Calculated properties

[PET-OMAD-S (machine-learned potential)] wurtzite BP, under biaxial strain of -1% in the (0001) plane: strain-induced change in total energy = 3.159 meV atom⁻¹, half-trace of the in-plane stress tensor (compression negative) = -4.425 GPa
[DFT (LDA)] zinc blende GaSb (F-43m), at a pressure of 4 GPa: mean atomic volume = 26.0 Å³/atom
[DFT-PBEsol] ordered Sc0.5Ga0.5N (P-4m2): computed band-gap energy = 2.08 eV
[DFT-r2SCAN] rock-salt YSb (Fm-3m) (remark: doubtful): intrinsic resistivity at 300 K = 24.4 uOhm cm
[DFT (LDA)] NbGeSb (P4/nmm): D(E) averaged from about 0.2 eV below to about 0.2 eV above E_F = 0.272 states/eV per atom
[vdW-DF-cx] HfPtSi (F-43m): hole eff. mass (directional harmonic avg.) = 0.455 m0
[DFT-r2SCAN] C (Fd-3m), +1.6% biaxial (001) strain at constant perpendicular cell length: average electron effective mass = 0.38 m0 [measured: unstrained C (diamond, Fd-3m): electron mass 0.386 m_e (single crystal, conductivity, time-resolved cyclotron resonance)]
[LDA (VWN)+SOC] hexagonal NbB2, at a pressure of 6 GPa: computed band-gap energy = 0.00 eV [measured: NbB2 (P6/mmm) at ambient pressure: band gap 0 eV (a metal, no gap)]
[LDA (VWN)] ordered Hf0.75Zr0.25N (Pm-3m), at the lattice parameters of Hf3TiN4: D(E) averaged from about 0.2 eV below to about 0.2 eV above E_F = 0.294 states/eV per atom
[DFT (LDA)] zinc blende GaAs: mean atomic volume = 22.1 Å³/atom [measured: volume 22.59 Å³/atom (diffraction)]
[LAK] B3 BeTe, +1.6% biaxial (001) strain at constant perpendicular cell length: strain-induced change in total energy = 4.945 meV atom⁻¹, half-trace of the in-plane stress tensor (compression negative) = 2.046 GPa
[DFT-PBE] B2 MgAg (Pm-3m): mean atomic volume = 18.5 Å³/atom [measured: volume 17.64 Å³/atom (diffraction)]